First-principles data

Task: estimate the LAK result for tin silicide (SnSi₅) (I4̄m2) (+1.5% (001) biaxial strain).
Answer: strain-induced change in total energy 5.019 meV per atom and mean biaxial stress (tension positive) 2.329 GPa

Task: estimate the PBEsol result for thallium bismuth sulfide (TlBiS₂) (R3̄m) (4 GPa).
Answer: bulk modulus 66 GPa
Measurements on TlBiS2 (R-3m) find a bulk modulus of 37.65 GPa (powder, equation of state under pressure).

Task: estimate the PBEsol result for Mg2AgAuSb2 (P-4m2).
Answer: ρ 7.351 g/cc, mean nearest-neighbour (NN) spacing 2.773 Å, mean interatomic distance between silver and its 8 nearest neighbouring atoms 2.806 Å and mean interatomic distance between gold and its 8 nearest neighbouring atoms 2.790 Å

Q: What does r²SCAN give for the In-W compound In₃W (Fm3̄m)?
A: The volume per atom is 21.0 A^3/atom.

Q: What does GFN1-xTB (tight binding) give for B3 BeSe (10 GPa) (remark: without LO-TO splitting)?
A: The highest phonon wavenumber at q = 0 (without LO–TO splitting) is 629 cm⁻¹.
When BeSe (F-43m) is measured, the highest zone-centre phonon is 501 cm⁻¹ (film, Raman scattering).

Task: estimate the PBE result for tin lead selenide (Sn₃PbSe₄) (Pm3̄m).
Answer: volume per atom 28.3 A^3/atom

Task: estimate the PET-MAD-S 1.6 (machine-learned potential) result for gallium scandium nitride (GaScN₂) (R3̄m).
Answer: bulk modulus 229 GPa

Task: estimate the r²SCAN result for CaCP2 (R-3m).
Answer: electron effective mass 0.77 m_e